cadmium sulfide in P6$_3$mc; DFT (LDA); harmonic mean of the directional hole effective masses 0.251 m_e [measured: CdS (phase not stated): hole mass = 0.8 m_e (weighted average)]
Co3HoB2 in #191; HISS; magnetic moment per atom 0.82 μ_B/atom [measured: saturation moment per atom = 1.627 μB (magnetization at 4.2 K up to 7 T)]
Cd2Mg4S3Se3 in P3m1; HSE12s; calculated E$_{gap}$ 2.57 eV
MoAu$_3$ in I4/mmm; PBEsol+DMFT; long-time d-shell moment in the paramagnet (maximum over sites) 1.542 Bohr magnetons; max. d-shell μ$_{inst}$ 2.402 Bohr magnetons
B1 rubidium chloride; DFT (r2SCAN); G$_{VRH}$ 8.37 GPa; modulus of elasticity (Hill average) 21.55 GPa; C$_{11}$ 40.69 GPa; C$_{12}$ 5.04 GPa; C$_{44}$ 4.77 GPa [measured: shear modulus = 7.4 GPa (polycrystal, 298 K), Young's modulus = 19 GPa (polycrystal, 298 K), C11 = 36.45 GPa (rock salt, single crystal), C12 = 6.2 GPa (rock salt, single crystal), C44 = 4.7 GPa (cubic, 298 K)]
NiPtAu$_2$Ag$_4$ in Pm, -3% (001) biaxial strain; EAM (force field); V/N 15.4 Å³ per atom
germanium diselenide in I-42d, lattice parameters set to GeS$_2$ values; PET-MAD-S 1.6 (machine-learned potential); K$_0$ 39 GPa
Ta2MoO8 in Cmm2; DFT (PBEsol); calculated smallest valence-to-conduction band gap at the same k-point 1.604 eV
In$_5$N$_4$P in I-4m2; MACE-MPA-0 (machine-learned potential); K$_0$ 96 GPa
BaIrRhO$_6$ in P312; hybrid DFT (HSE06) (remark: doubtful: it includes the strain energy of another functional's geometry); E$_f$ -1.18 eV per atom
SrAuPb$_2$Ge in I4mm; DFT (PBEsol); E$_f$ -0.34 eV per atom
Mn$_3$Fe$_2$Ni in I4/mmm; DFT (PBEsol); E$_f$ 0.12 eV per atom
Sr$_2$TaNbN$_2$O$_4$ in P4cc; MS1; calculated E$_{gap}$ 1.72 eV
W2Si3C5 in Imm2, +3% uniaxial strain along [010], other dimensions held; DFT (r2SCAN); calculated E$_{gap}$ 0.00 eV
Sn3S2Te in Immm; r²SCAN-L; E$_f$ -0.33 eV per atom
indium(I) selenide in P6$_3$/mmc, at 4 gigapascals; hybrid DFT (HSE06); DOS within ~0.2 eV of E$_F$ 0.321 states/eV per atom